Computed values

Formula  Symmetry  System  Theory  Result  experiment
triclinic Y3Sb  P1  neutral Y vacancy (14-fold site), 32 atoms/cell  r2SCAN  average DOS within approximately ±0.4 eV of the Fermi level 1.239 states/eV per atom  -
Sc5Si3  P63/mcm  Hf substituting for Sc (8-fold site), 1 in 30  HSE06  average DOS within approximately ±0.4 eV of the Fermi level 0.439 states/eV per atom  -
Ti4CoNi3Si4  Pm  -  LDA  average DOS within approximately ±0.4 eV of the Fermi level 0.671 states/eV per atom  -
TbC3O6H3  R3m  -  OFR2  average DOS within approximately ±0.4 eV of the Fermi level 0.236 states/eV per atom; spin polarization near the Fermi level -100 %; largest atomic spin magnetic moment 5.762 μ_B  ordered moment = 8.86 μB (for Tb, 1.5 K, neutron powder diffraction in a 3 T field)